MS2 predicts that Ca2CuO3 [Immm] (remark: in its own antiferromagnetic order) has a magnetization M of 0.00 μB per atom.
CAM-B3LYP predicts that chalcopyrite AgGaSe2 [I-42d] (on the r2SCAN structure) has a calculated lowest direct bandgap of 3.82 eV. Experimentally, it has a band gap of 1.7 eV (optical absorption edge).
DFT-PBE predicts that 1T-ZrSe2 (remark: the highest polar mode's) has a Γ-point TO mode frequency of 241 cm-1.
rVV10 predicts that CrCl2 [Pnnm] has a spin moment per Cr atom of 3.29 μB. When it is measured, the ordered moment is 3.68 μB (for Cr, 4.2 K).
G0W0 and the Bethe-Salpeter equation, for the lowest exciton, which may be dark or indirect gives Li2MoO6Te [P21/c] (r²SCAN-relaxed geometry) (remark: estimated for the indirect exciton, with the direct one at 3.99 eV) a calculated optical (excitonic) gap of 3.90 eV.
DFT-PBEsol predicts that tetragonal CsO2 [I4/mmm] has a volume of 22.3 Å^3/atom. In experiments on it, the volume is 24.55 Å³/atom (diffraction).
LAK predicts that monoclinic Bi2O3 has a formation energy of -1.29 eV atom⁻¹. Experiment gives Bi2O3 (P21/c) a formation enthalpy of -574 kJ/mol, or -1.19 eV/atom (monoclinic, 298 K).
revPBE predicts that AlTi2C MAX phase has a bulk elastic modulus of 133 GPa. Experimentally, it has a bulk modulus of 139.6 GPa (polycrystal, 298 K, resonant ultrasound spectroscopy).